r2SCAN meta-GGA predicts that monoclinic stannic oxide (C2/c) (remark: doubtful: it includes the strain energy of another functional's geometry) has a formation energy of -1.57 eV/atom. As measured, SnO2 (cassiterite, P42/mnm) has a formation enthalpy of -2.01 eV/atom (298 K).

DFT-LDA gives tetragonal ordered Hf0.2Zr0.8O2 (I4/m) (remark: doubtful: it includes the strain energy of another functional's geometry) a formation energy of -3.86 eV/atom.

DFT (PBE) predicts that rhombohedral MgScGaO4 (R3m) (remark: doubtful: it includes the strain energy of another functional's geometry) has a formation energy of -2.62 eV/atom.

PET-OMAD-S (machine-learned potential) predicts that orthorhombic Ta2HfSi6 (C222) has a formation energy of -0.58 eV/atom.

PET-OMat-S (machine-learned potential) gives monoclinic ordered CuAlS1.5Se0.5 (C2) a formation energy of -0.77 eV/atom.

SevenNet-0 (machine-learned potential) gives rhombohedral NiAl4 (R-3m) a formation energy of -0.18 eV/atom.

r2SCAN meta-GGA predicts that tetragonal ordered Hf0.5Zr0.5O2 (P-4m2) has a formation energy of -3.83 eV/atom.

DFT (PBEsol) predicts that monoclinic PbHfH6 (C2/m) (remark: doubtful: it includes the strain energy of another functional's geometry) has a formation energy of 0.02 eV/atom.

rSCAN gives rhombohedral SrAl2B2O7 (R32) a formation energy of -3.06 eV/atom.

r2SCAN meta-GGA gives BaY2CuO5 (Immm) (remark: doubtful: it includes the strain energy of another functional's geometry) a formation energy of -2.99 eV/atom. In experiments on BaY2CuO5 (orthorhombic Pnma), the formation enthalpy is -2660 kJ/mol (298 K, dissolution calorimetry).

rSCAN gives hexagonal MoReTe4 (P-6m2) (remark: doubtful: it includes the strain energy of another functional's geometry) a formation energy of -0.07 eV/atom.

PET-OMat-S (machine-learned potential) predicts that monoclinic ordered W0.5Mo0.5Te2 (Cc) (remark: doubtful: it includes the strain energy of another functional's geometry) has a formation energy of -0.17 eV/atom.

DFT (PBE) predicts that trigonal silicon carbide (P3m1) (remark: doubtful: it includes the strain energy of another functional's geometry) has a formation energy of -0.27 eV/atom. In the lab, SiC (F-43m) shows a formation enthalpy of -73.1 kJ/mol, or -0.379 eV per atom (give or take 0.033, at 298 K).

r2SCAN meta-GGA gives monoclinic Ti2GaSeS2 (C2) (remark: doubtful: it includes the strain energy of another functional's geometry) a formation energy of -0.89 eV/atom.

DFT (PBEsol) gives trigonal SnZnO2 (P3m1) a formation energy of -1.19 eV/atom.

PBE+D3(BJ) gives zincblende zinc(II) oxide a formation energy of -1.42 eV/atom. In the lab, ZnO (hexagonal, P63mc) shows a formation enthalpy of -350.5 kJ/mol (298 K).

SevenNet-l3i5 (machine-learned potential) predicts that hexagonal Co6TiSiGe5 (P6mm) has a formation energy of -0.36 eV/atom.

PBE+D3(BJ) predicts that Cs2BiSbO4 (C2) (C2 order with 33% unlike pairs) (remark: doubtful: it includes the strain energy of another functional's geometry) has a formation energy of -1.46 eV/atom.

MACE-MPA-0 (machine-learned potential) gives tetragonal zirconium germanate (I-4m2) a formation energy of -2.54 eV/atom.

revPBE+D3 gives monoclinic GeSSe (C2) (remark: doubtful: it includes the strain energy of another functional's geometry) a formation energy of -0.21 eV/atom.

revTPSS gives Zr6TiGeO16 (C2) (remark: doubtful: it includes the strain energy of another functional's geometry) a formation energy of -3.17 eV/atom.

PET-MAD-S 1.6+D3(BJ) (machine-learned potential) predicts that orthorhombic Ti3Pt3Ge2Si (C222) has a formation energy of -0.99 eV/atom.

r2SCAN+rVV10 gives tetragonal ordered Sc0.5Al0.5N (I-42d) a formation energy of -1.70 eV/atom.

DFT-LDA predicts that In3Ga3PAs5 (Pmm2) (remark: doubtful: it includes the strain energy of another functional's geometry) has a formation energy of -0.24 eV/atom.